DFT results

Within HSE06 hybrid DFT, trigonal ScAl3O6 (No. 164) (at 12 gigapascals) is found to have a theoretical band gap of 6.08 eV.

Within PBE+D3(BJ), tetragonal Na4SrSe2F2 (No. 123) is found to have an energy of formation of -1.76 eV/atom.

Y3Si6N11 (P4bm) (-2% uniaxial strain along [001]) was studied in mBJ, where its hole mass (harmonic mean over directions) equals 1.764 m_e.

Within DFT-LDA, cubic K2O (No. 225) is found to have a static permittivity of 7.9. In experiments on it, the static permittivity is 16 (at 450 MHz).

trigonal WSeS (No. 164) (-1.2% [1-100] uniaxial strain) was studied in PBE+D3(BJ), where its lattice constant a equals 3.187 Å, its lattice constant c equals 24.98 Å, its density equals 8.847 g/cm³, its mean distance to the nearest neighbour equals 2.464 Å, its shortest distance from S to its first shell of neighbours equals 2.410 Å and its longest distance from S to its first shell of neighbours equals 2.421 Å.

orthorhombic MnFe2Co2 (No. 69) was studied in GGA-PBEsol (remark: doubtful: it includes the strain energy of another functional's geometry), where its energy of formation equals 0.08 eV/atom.

Within DFT-LDA, rhombohedral In2GaAlSb4 (No. 160) is found to have a volume of 30.9 Å³/atom.

Within optB88-vdW, CdSn2CuO4 (P4mm) (at 2 GPa) is found to have a volume of 15.7 Å³/atom.

A nanosheet of SnGeTe4 was studied in GGA-PBE, where its mean distance to the nearest neighbour equals 2.866 Å, its height between the outermost atoms equals 3.580 Å, its lattice constant a equals 3.954 Å, its lattice constant b equals 6.956 Å and its mean distance from the Te site to its 3 nearest neighbours equals 2.898 Å.

monoclinic Mg3B2CrO8 (No. 7) was studied in r2SCAN meta-GGA, where its largest spin moment on one atom equals 2.150 μB.

monoclinic Ga3AlO6 (No. 8) (at 8 gigapascals) was studied in GLLB-SC, where its theoretical smallest direct gap equals 5.373 eV. Experimentally, Al0.5Ga1.5O3 (alloy, monoclinic beta, C2/m) has a band gap of 5.15 eV (film, XPS energy loss onset).

cubic W2CoSi (No. 216) was studied in PET-OMat-S (machine-learned potential), where its bulk modulus equals 243 GPa.

Within PW91, tetragonal LiCa2InO4 (No. 123) is found to have a volume of 13.6 Å³/atom.

rhombohedral RuCo4Si10 (No. 166) (+1.5% [0001] uniaxial strain) was studied in GGA-PBE, where its volume equals 13.3 Å³/atom.

Within DFT-LDA, tetragonal BaCuHfO4 (No. 107) (at 8 gigapascals) is found to have a volume of 12.2 Å³/atom.

cubic Na3SI (No. 221) was studied in PBE+D3(BJ), where its volume equals 28.4 Å³/atom.